{"formula": "Na2In2SiS6", "sg": "Cc", "xc": "SCAN", "calculated energy band gap [eV]": 2.8, "experiment": "band gap = 3.27 eV (monoclinic)"}
{"formula": "farringtonite Mg3(PO4)2", "xc": "r2SCANh", "calculated energy band gap [eV]": 6.9}
{"formula": "orthorhombic NaB15", "sg": "Imma", "case": "HSE06-optimized structure", "xc": "QSGW with the vertex", "calculated energy band gap [eV]": 0.9}
{"formula": "monoclinic NaB3O5", "sg": "P2_1/c", "xc": "LAK", "calculated energy band gap [eV]": 5.7}
{"formula": "Li2PbGeS4", "sg": "I-42m", "case": "on the r2SCAN structure", "xc": "G0W0 from PBE", "calculated energy band gap [eV]": 3.3, "experiment": "optical gap = 2.41 eV (reported as an indirect gap, at an unstated temperature)"}
{"formula": "tetragonal K2ZnSn2Se6", "sg": "P4/ncc", "xc": "optB86b-vdW", "calculated energy band gap [eV]": 1.4, "experiment": "K2ZnSn2Se6 (tetragonal): band gap = 1.71 eV"}
{"formula": "tetragonal perovskite PbTiO3", "case": "with r2SCAN cell and atomic positions", "xc": "LC-ωPBE", "calculated energy band gap [eV]": 8.0}
{"formula": "RuSe2", "sg": "Pa-3", "case": "on the r2SCAN structure", "xc": "DD-r2SCANH with spin-orbit coupling", "calculated energy band gap [eV]": 0.8, "experiment": "band gap = 0.76 eV (single crystal, optical absorption)"}
{"formula": "titanite (CaTiSiO5)", "sg": "C2/c", "xc": "vdW-DF3-opt2", "calculated energy band gap [eV]": 3.0}
{"formula": "pyrochlore Sn2Ta2O7", "xc": "HSE06", "calculated energy band gap [eV]": 2.3}
{"formula": "half-Heusler ZrCoSb", "sg": "F-43m", "xc": "OFR2", "calculated energy band gap [eV]": 1.2}
{"formula": "Heusler Ru2TiSn", "xc": "PBE0", "calculated energy band gap [eV]": 1.3}
{"formula": "wolframite InTaO4", "case": "with r2SCAN cell and atomic positions", "xc": "DD-RSH-CAM with spin-orbit coupling", "calculated energy band gap [eV]": 6.5}
{"formula": "wurtzite-derived BeSiN2", "xc": "B3LYP", "calculated energy band gap [eV]": 7.2}
{"formula": "monoclinic CuNb3O8", "sg": "P2_1/c", "xc": "PBE0", "calculated energy band gap [eV]": 2.8, "experiment": "band gap = 1.3 eV (300 K)"}
{"formula": "alpha-Bi2O3", "sg": "P2_1/c", "xc": "LDA", "calculated energy band gap [eV]": 2.1, "experiment": "band gap = 2.85 eV (α, monoclinic)"}
{"formula": "orthorhombic AlO(OH)", "sg": "Pmn2_1", "xc": "vdW-DF2", "calculated energy band gap [eV]": 5.2}
{"formula": "orthorhombic TlHgCl3", "sg": "Pnma", "case": "r2SCAN+rVV10 optimized structure", "xc": "r2SCAN with spin-orbit coupling", "calculated energy band gap [eV]": 2.8, "experiment": "band gap = 2.74 eV (single crystal, 292 K, optical absorption edge)"}
{"formula": "orthorhombic Pd(IO3)2", "sg": "Pbca", "case": "r2SCAN+rVV10 optimized structure", "xc": "r2SCANh", "calculated energy band gap [eV]": 2.4}
{"formula": "monoclinic Rb3Nb2AsSe11", "sg": "Cc", "xc": "r2SCAN0", "calculated energy band gap [eV]": 2.9}
{"formula": "defect chalcopyrite CdIn2Te4", "sg": "I-4", "xc": "LDA", "calculated energy band gap [eV]": 0.7, "experiment": "band gap = 1.26 eV"}
{"formula": "mohite (Cu2SnS3)", "xc": "vdW-DF2", "calculated energy band gap [eV]": 0.0}
{"formula": "monoclinic AsSeI", "sg": "P2_1/c", "xc": "PBE+D3", "calculated energy band gap [eV]": 1.0}
{"formula": "rutile TiO2", "sg": "P4_2/mnm", "case": "with r2SCAN cell and atomic positions", "xc": "r2SCAN with its own U and V", "calculated energy band gap [eV]": 3.6, "experiment": "band gap = 3.03 eV (rutile)"}
{"formula": "epsilon-FeSi", "case": "with r2SCAN cell and atomic positions", "xc": "GLLB-SC", "calculated energy band gap [eV]": 0.0, "experiment": "band gap = 0.06 eV (electrical transport)"}
{"formula": "Mg3Sb2", "sg": "P-3m1", "xc": "HSE06", "calculated energy band gap [eV]": 0.6, "experiment": "band gap = 0.8 eV"}
{"formula": "B2 TlCl", "case": "r2SCAN+rVV10 optimized structure", "xc": "DD-RSH-CAM with spin-orbit coupling", "calculated energy band gap [eV]": 2.8, "experiment": "band gap = 3.2 eV (single crystal, luminescence excitation spectra)"}
{"formula": "hexagonal Li3N", "sg": "P6/mmm", "xc": "vdW-DF2", "calculated energy band gap [eV]": 1.4, "experiment": "band gap = 2.2 eV (300 K)"}
{"formula": "scheelite-type BaWO4", "sg": "I41/a", "case": "on the r2SCAN structure", "xc": "an optimally tuned hybrid with spin-orbit coupling", "calculated energy band gap [eV]": 7.4}
{"formula": "LiSrAlF6", "sg": "P-31c", "xc": "revPBE+D3", "calculated energy band gap [eV]": 7.7, "experiment": "optical gap = 10.4 eV (optical absorption edge)"}
{"formula": "pyrite-type MnSe2", "xc": "PBE0", "calculated energy band gap [eV]": 2.4}
{"formula": "orthorhombic CsLu7Se11", "sg": "Cmce", "case": "r2SCAN+rVV10 optimized structure", "xc": "HSE06 with spin-orbit coupling", "calculated energy band gap [eV]": 2.1}